Computed values

According to PET-OMAD-S (machine-learned potential), In$_3$P$_2$N in P3m1, trigonal has an average volume per atom of 21.9 A^3/atom.
According to rVV10, bismuth selenide bromide in P2$_1$/m, monoclinic (remark: without LO-TO splitting) has a highest-frequency Γ mode without LO–TO splitting of 171 cm-1. When BiSeBr (Pnma) is measured, the highest zone-centre phonon is 180 cm⁻¹ (film, Raman).